We ran LDA on CsK3 (P4/mmm, #123) (remark: doubtful) and found that its mean Fermi velocity ⟨vF⟩ is 4.138 10⁵ m/s.

When a sheet of Bi2Te3-type In2Te3 (R-3m) (2 layers) is calculated with PBE, the workfunction is 5.18 eV.

When the (11-20) surface of CoPtCu (P3m1) (6.6 Å film) is calculated with PBEsol, the workfunction is 4.84 eV.

We ran SevenNet-l3i5 (machine-learned potential) on Ag2PbHfSe4 (C2) and found that its average volume per atom is 31.2 Å³/atom.

We ran HSE06 on Ge2HfN8Si3 (Pm, #6) and found that its calculated band gap is 3.89 eV.

We ran r2SCAN+rVV10 on a (110) film of AsGa (about 10 Å thick) and found that its E_vac − E_VBM is 5.22 eV.

When HfP (001) (Fm-3m, #225) (13.1 Å film) is calculated with PBE, the specific surface energy is 0.75 J/m2.

We ran PBE on the (100) surface of D023 ZrAl3 (I4/mmm) (8.0 Å film) and found that its specific surface energy is 1.69 J/m2.

We ran r²SCAN on titanium replacing gallium in GaInPSb (R3m, #160) (1 in 7) and found that its density of states N(E) averaged over approximately EF ± 0.4 eV is 0.253 states/eV per atom.

When the (100) surface of rutile GeO2 (P42/mnm) (4.4 Å film) is calculated with PBEsol+D3(BJ) (remark: doubtful: it includes the strain energy of another functional's geometry), the specific surface energy is 1.46 J/m2.

We ran PBE on Al2GaInO6 (R3, #146) and found that its ΔHf is -2.31 eV/atom.

When antimony replacing silicon (site 2 of 4) in C5Si4Ti (R3m, #160) (1 in 16) is calculated with r²SCAN, the lattice constant a is 3.136 Å, the lattice constant c is 39.19 Å, the doped-site bond distance d_avg, averaged over the 4 nearest neighbours is 2.073 Å and the volumetric strain based on volume per atom is 2.379 %.

When HfO4Zr (100) (Pmmn, #59) (3.6 Å film) is calculated with PBE0@PBE, the E_vac − E_VBM is 7.65 eV.

When tantalum replacing zirconium (4-fold site) in GeO8Zr3 (I-42m, #121) (1 in 6) is calculated with r²SCAN, the total magnetization of the cell is 0.999 μ_B and the max. atomic spin moment ms is 0.646 μ_B.

We ran MACE-MPA-0 (machine-learned potential) on a neutral Mo-on-Cu antisite in WMoCuAl5 (P4/mmm) (32-atom cell, from the pure elements) and found that its formation energy is 0.55 eV.

When neutral antisite lithium on the tantalum sublattice in ferroelectric LiO3Ta (40-atom cell, from the pure elements) is calculated with revPBE (remark: doubtful: it includes the strain energy of another functional's geometry), the formation energy is 13.36 eV.

We ran optB88-vdW on a sheet of Hf2Se6Ti (C2/m, #12) (2 layers) and found that its E_vac − E_VBM is 5.62 eV.

We ran PBEsol on C2Na2Pd (P-3m1, #164) (under -1.2% of biaxial strain in the (0001) plane (on the ordered crystal's own axes)) and found that its calculated largest energy gap near the Fermi level is 0.721 eV and its calculated highest occupied to lowest unoccupied eigenvalue gap is 0.721 eV. Measurements on unstrained C2Na2Pd (P-3m1) find a smallest direct gap of 2.09 eV (powder, diffuse reflectance).

We ran PBE on Fe substituting for Mn in MnO2 (P42nm) (1 in 12) and found that its substitution energy is 1.52 eV.

When P substituting for Se in a sheet of In2SeS (1 in 9) is calculated with PBEsol, the total magnetization of the cell is 1 μ_B and the max. atomic spin moment ms is 0.258 μ_B.

We ran PBE+D3(BJ) on a sheet of 1T-Se2Ti (P-3m1, #164) (2 layers) and found that its mean distance to the closest neighbouring atom is 2.544 Å, its thickness excluding van der Waals radii is 9.079 Å and its avg. interlayer spacing is 5.939 Å.

We ran PET-OMat-S (machine-learned potential) on a neutral fluorine vacancy in rock-salt FLi (32-atom cell, Li-rich) and found that its formation energy is 0.99 eV.

We ran HSE06@PBE on the (11-20) surface of wurtzite ZnTe (P63mc) (8.7 Å film) and found that its calculated minimum vertical band gap is 2.764 eV. In experiments on ZnTe (P63mc), the optical gap is 3.13 eV (nanostructure, 1.5 nm, (11-20) face, UV-Vis absorption).

When Rh substituting for Pt in TiPtSe4 (P-3m1) (1 in 6) is calculated with PET-MAD-S 1.6 (machine-learned potential) (remark: doubtful: it includes the strain energy of another functional's geometry), the substitution energy is -0.10 eV.

We ran PBEsol on chlorine replacing bromine in BrCu2Se (R3m, #160) (1 in 7) and found that its lattice constant a is 3.840 Å, its lattice constant c is 19.47 Å, its doped-site bond distance d_avg, averaged over the 4 nearest neighbours is 2.357 Å and its volumetric strain based on volume per atom is -1.044 %.

We ran WC on L12 FeNi3 (111) (4.0 Å film) and found that its magnetic moment per atom is 1.17 μ_B/atom.

We ran vdW-DF on a (001) film of Ir (about 10 Å thick) and found that its density of states N(E) averaged over approximately EF ± 0.2 eV is 1.031 states/eV per atom.

When chlorine replacing selenium in MnSe (C2/m, #12) (under +2% of biaxial strain in the (11-20) plane, 1 in 18) is calculated with MACE-MPA-0 (machine-learned potential), the substitution energy is -0.01 eV.

We ran HSE06 on AlBiInSb (11-20) (R3m, #160) (6.9 Å film) and found that its CBM depth below vacuum is 4.33 eV.

We ran PBEsol on AsGa2N (P-4m2, #115) and found that its incompressibility is 105 GPa.

We ran PET-OMat-S (machine-learned potential) on AlIn3N4 (P3m1, #156) and found that its average volume per atom is 14.7 Å³/atom.

When fluorine replacing oxygen in rutile-type IrO2 (1 in 16) is calculated with PBEsol, the substitution energy is 0.59 eV.